First-principles data

## InOH (Fddd)
DFT (PBE) results
mass density: 5.915 g cm⁻³
avg. NN distance r$_{NN}$: 2.051 Å
a-axis length: 7.534 Å
unit cell dimension b: 7.801 Å
length of lattice vector c: 10.07 Å
mean H-site bond distance (CN = 2): 1.973 Å

## MoWO$_{6}$ (I4/mmm), at a pressure of 7.5 GPa
DFT-LDA results
computed smallest direct gap: 0.193 eV

## ZrHfN$_{2}$ (P4/nmm)
DFT (PBE) results
ΔH$_{f}$: -1.76 eV per atom

## L12 PdCu3 (Pm-3m)
r2SCAN+SOC results
average volume per atom: 12.4 A^3/atom
experiment: volume = 12.56 Å³/atom (diffraction)

## ZrGeO$_{4}$ (P$\bar{4}$m2)
rigid-ion Morse (force field) results
average volume per atom: 10.9 A^3/atom
experiment: ZrGeO4 (I41/a): volume = 10.41 Å³/atom (diffraction)

## rock-salt KCl (Fm-3m), at 4 GPa
r2SCAN meta-GGA results
average volume per atom: 26.9 A^3/atom
experiment: KCl (Fm-3m) at ambient pressure: volume = 30.94 Å³/atom (diffraction)

## ZrCdCu$_{2}$Se$_{4}$ (I$\bar{4}$2m)
DFT (PBEsol) results
remark: doubtful
electron effective mass m*: 0.74 mₑ

## Mo$_{2}$W$_{2}$S$_{7}$Se (Cm)
MACE-MPA-0+D3(BJ) (machine-learned potential) results
min. optical phonon freq. at Γ (imag. as negative): 26.52 cm⁻¹

## MgSn$_{5}$O$_{6}$ (P4mm)
DFT-LDA results
electron effective mass m*: 0.32 mₑ

## InBAl$_{2}$As$_{4}$ (Pm)
DFT-LDA results
remark: doubtful
harmonic mean of the directional hole effective masses: 0.161 mₑ

## W$_{4}$Se$_{7}$Te (Cm), uniaxial [010] strain of +0.8%
PBE+D3(BJ) results
a-axis length: 26.51 Å
unit cell dimension b: 3.334 Å
length of lattice vector c: 5.715 Å
mass density: 9.533 g cm⁻³
avg. NN distance r$_{NN}$: 2.550 Å
shortest bond length from W to its first coordination sphere: 2.531 Å

## MnNi (Amm2), at a pressure of 10 GPa
DFT (PBEsol) results
near-Fermi-level density of states (DOS, window half-width ≈ 0.4 eV): 1.281 states/eV per atom
maximum local spin moment: 1.555 μ_B